[r²SCAN] Sr₂Pb (Fm3̄m, #225) (remark: without LO-TO splitting): maximum zone-center phonon frequency (no LO-TO splitting) = 111 cm^-1
[optB88-vdW] HfTiSe₂Te₂ (P3̄m1, #164) (remark: without LO-TO splitting): maximum zone-center phonon frequency (no LO-TO splitting) = 255 cm^-1
[PBEsol] BaZnGe3 (I4mm) (remark: without LO-TO splitting): maximum zone-center phonon frequency (no LO-TO splitting) = 204 cm^-1
[PBEsol] LaYRu₄ (F4̄3m, #216) (remark: without LO-TO splitting): maximum zone-center phonon frequency (no LO-TO splitting) = 246 cm^-1
[PET-OMat-S (machine-learned potential)] BaCaAu₂ (P4/mmm, #123) (remark: without LO-TO splitting): maximum zone-center phonon frequency (no LO-TO splitting) = 164 cm^-1
[r²SCAN] KLi₂F₃ (Immm, #71) (remark: without LO-TO splitting): maximum zone-center phonon frequency (no LO-TO splitting) = 490 cm^-1
[PBEsol] BaIn₂ (Imma, #74), -1.5% biaxial strain in the (001) plane (remark: without LO-TO splitting): maximum zone-center phonon frequency (no LO-TO splitting) = 146 cm^-1
[PBEsol] Ta₂NbAsP₂ (Amm2, #38) (remark: without LO-TO splitting): maximum zone-center phonon frequency (no LO-TO splitting) = 375 cm^-1
[PET-MAD-S 1.6 (machine-learned potential)] ZrRhAl₂ (P4/mmm, #123) (remark: without LO-TO splitting): maximum zone-center phonon frequency (no LO-TO splitting) = 356 cm^-1
[rVV10] VF₂Cl₂ (P2/c, #13), at 4.5 GPa (remark: without LO-TO splitting): maximum zone-center phonon frequency (no LO-TO splitting) = 595 cm^-1
[PBEsol] InGa5P3Sb3 (P3m1), at 2 GPa (remark: without LO-TO splitting): maximum zone-center phonon frequency (no LO-TO splitting) = 360 cm^-1
[MACE-MPA-0 (machine-learned potential)] K₂RbNbO₄ (I4̄, #82) (remark: without LO-TO splitting): maximum zone-center phonon frequency (no LO-TO splitting) = 753 cm^-1
[HSE06] Sr₂LaNbO₆ (I4/m, #87) (remark: without LO-TO splitting): maximum zone-center phonon frequency (no LO-TO splitting) = 798 cm^-1
[PET-OMAD-S (machine-learned potential)] Sr₂SnTe₃ (Immm, #71) (remark: without LO-TO splitting): maximum zone-center phonon frequency (no LO-TO splitting) = 142 cm^-1
[MACE-MPA-0 (machine-learned potential)] hexagonal InFeO₃, at 9 GPa (remark: not the ground state; without LO-TO splitting): maximum zone-center phonon frequency (no LO-TO splitting) = 584 cm^-1
[SevenNet-0 (machine-learned potential)] MoNi₂Al (P6₃/mmc, #194) (remark: without LO-TO splitting): maximum zone-center phonon frequency (no LO-TO splitting) = 365 cm^-1
[HSE06] MgY₂Zn (P4/mmm, #123) (remark: without LO-TO splitting): maximum zone-center phonon frequency (no LO-TO splitting) = 218 cm^-1
[HSE06] YZnNiSn₂ (I4̄m2, #119) (remark: without LO-TO splitting): maximum zone-center phonon frequency (no LO-TO splitting) = 211 cm^-1
[PET-OMat-S (machine-learned potential)] Mg₃Y₆Cu₂Ni (Cmmm, #65), -0.5% biaxial strain in the (010) plane (remark: without LO-TO splitting): maximum zone-center phonon frequency (no LO-TO splitting) = 232 cm^-1
[PBEsol] YScF₆ (Fm3̄m, #225) (remark: without LO-TO splitting): maximum zone-center phonon frequency (no LO-TO splitting) = 611 cm^-1
[r²SCAN] barium hexafluorostannate (Fm3̄m, #225) (remark: without LO-TO splitting): maximum zone-center phonon frequency (no LO-TO splitting) = 602 cm^-1
[PBEsol] Ni2C (I4/mcm) (remark: without LO-TO splitting): maximum zone-center phonon frequency (no LO-TO splitting) = 404 cm^-1
[HISS] Ta5Si (R-3m) (remark: doubtful: the cells may differ in a second way, such as a distortion that only some of them made, so their differences needn't come from the stated change; without LO-TO splitting): maximum zone-center phonon frequency (no LO-TO splitting) = 518 cm^-1
[r²SCAN] InAl₇N₅AsP₂ (Pm, #6), +2% uniaxial strain along [010], other dimensions held (remark: without LO-TO splitting): maximum zone-center phonon frequency (no LO-TO splitting) = 715 cm^-1
[HSE06] SrMgPdSi2 (I-4m2) (remark: without LO-TO splitting): maximum zone-center phonon frequency (no LO-TO splitting) = 393 cm^-1
[SevenNet-0+D3(BJ) (machine-learned potential)] B₅P₃Sb₂ (R3m, #160), +1% biaxial strain in the (0001) plane (remark: without LO-TO splitting): maximum zone-center phonon frequency (no LO-TO splitting) = 722 cm^-1
[r²SCAN] wolframite indium orthotantalate, +1% biaxial strain in the (001) plane (remark: without LO-TO splitting): maximum zone-center phonon frequency (no LO-TO splitting) = 808 cm^-1 [observed: unstrained InTaO4 (P2/c): highest zone-centre phonon 829 cm⁻¹ (powder, Raman scattering)]
[PET-OMat-S (machine-learned potential)] Y2Ir3Ga (R-3m) (remark: without LO-TO splitting): maximum zone-center phonon frequency (no LO-TO splitting) = 267 cm^-1
[r²SCAN] fluorite-type PtSn₂ (remark: without LO-TO splitting): maximum zone-center phonon frequency (no LO-TO splitting) = 142 cm^-1
[HSE06+D3] trigonal elemental selenium (P3₁21, #152), -2.25% biaxial strain in the (10-10) plane (remark: without LO-TO splitting): maximum zone-center phonon frequency (no LO-TO splitting) = 268 cm^-1 [observed: unstrained Se (P3221): highest zone-centre phonon 237 cm⁻¹ (Raman-active A1 mode)]
[PBEsol] InGa₂As₃ (C222, #21) (remark: without LO-TO splitting): maximum zone-center phonon frequency (no LO-TO splitting) = 251 cm^-1
[PBEsol] MgAs2 (P21/m) (remark: without LO-TO splitting): maximum zone-center phonon frequency (no LO-TO splitting) = 249 cm^-1